ZnSrO₂ in Pnma, orthorhombic, at a pressure of 12 GPa
functional: DFT-PBEsol
remark: without LO-TO splitting
top optical phonon: 617 cm⁻¹

GaSi₂Ge in R3m, rhombohedral
functional: PET-OMat-S (machine-learned potential)
remark: without LO-TO splitting
top optical phonon: 250 cm⁻¹

CoRu₇ in Fm3̄m, cubic
functional: HISS
remark: without LO-TO splitting
top optical phonon: 196 cm⁻¹

Ru₉W₂Mo in P3̄m1, trigonal
functional: DFT-PBEsol
remark: without LO-TO splitting
top optical phonon: 239 cm⁻¹

HfAg2 in P4/nmm, at 5 GPa
functional: DFT-PBEsol
remark: without LO-TO splitting
top optical phonon: 184 cm⁻¹

CoCsO₂ in P4/nmm, tetragonal
functional: DFT-PBEsol
remark: not the ground state; doubtful: it relaxed to a cell whose proportions differ from the given one's by over 8%; without LO-TO splitting
top optical phonon: 718 cm⁻¹

BeCsAs in P6̄m2, hexagonal
functional: MACE-MPA-0 (machine-learned potential)
remark: without LO-TO splitting
top optical phonon: 464 cm⁻¹

MnP-type PdSi in Pnma, orthorhombic, (001) in-plane biaxial strain of -3%, no out-of-plane cell relaxation
functional: PET-OMAD-S (machine-learned potential)
remark: without LO-TO splitting
top optical phonon: 414 cm⁻¹

HfCaSi₂O₇ in C2, monoclinic
functional: DFT-r2SCAN
remark: without LO-TO splitting
top optical phonon: 1033 cm⁻¹

AlNaO₂ in I4̄2d, tetragonal
functional: DFT-PBEsol
remark: without LO-TO splitting
top optical phonon: 797 cm⁻¹

Zn2Ge2P3Bi in C2
functional: DFT-r2SCAN
remark: without LO-TO splitting
top optical phonon: 360 cm⁻¹

InPdScMg in F4̄3m, cubic
functional: DFT-HSE06
remark: without LO-TO splitting
top optical phonon: 236 cm⁻¹

TaMo3Ni2 in Fmm2
functional: DFT-PBEsol
remark: without LO-TO splitting
top optical phonon: 348 cm⁻¹

PbAg₂SrCl₆ in R3̄, rhombohedral, at a pressure of 4.5 GPa
functional: DFT-r2SCAN
remark: without LO-TO splitting
top optical phonon: 259 cm⁻¹

Bi₂BaO₄ in C2/m, monoclinic, biaxially strained by -1.2% in the (100) plane
functional: r2SCAN+D3(BJ)
remark: without LO-TO splitting
top optical phonon: 661 cm⁻¹

TaCu3 in Pm-3m
functional: SevenNet-l3i5 (machine-learned potential)
remark: without LO-TO splitting
top optical phonon: 145 cm⁻¹

GaAlAsSb in Pmc21, +0.5% biaxial strain in the (100) plane
functional: DFT-HSE06
remark: without LO-TO splitting
top optical phonon: 352 cm⁻¹

MnMo₂Ta in Immm, orthorhombic
functional: DFT-HSE06
remark: without LO-TO splitting
top optical phonon: 289 cm⁻¹

MgHfPtZn in F-43m
functional: DFT (LDA)
remark: without LO-TO splitting
top optical phonon: 296 cm⁻¹

BCl in P42/nmc, at 2 GPa
functional: DFT (LDA)
remark: without LO-TO splitting
top optical phonon: 1396 cm⁻¹
experimental value: BCl (P42/nmc) at ambient pressure: highest zone-centre phonon 1302 cm⁻¹ (Raman and infrared spectroscopy)

beta-W, biaxially strained by +0.75% in the (001) plane
functional: spline MEAM (force field)
remark: without LO-TO splitting
top optical phonon: 244 cm⁻¹

NiYB₂ in Amm2, orthorhombic, +0.75% [100] uniaxial strain
functional: CHGNet 0.3.0 (machine-learned potential)
remark: without LO-TO splitting
top optical phonon: 882 cm⁻¹

ZnCu₂SiSe₂Te₂ in Fmm2, orthorhombic
functional: PET-OMAD-S (machine-learned potential)
remark: without LO-TO splitting
top optical phonon: 363 cm⁻¹

Cu₂PtIr in P4mm, tetragonal
functional: DFT-HSE06
remark: without LO-TO splitting
top optical phonon: 231 cm⁻¹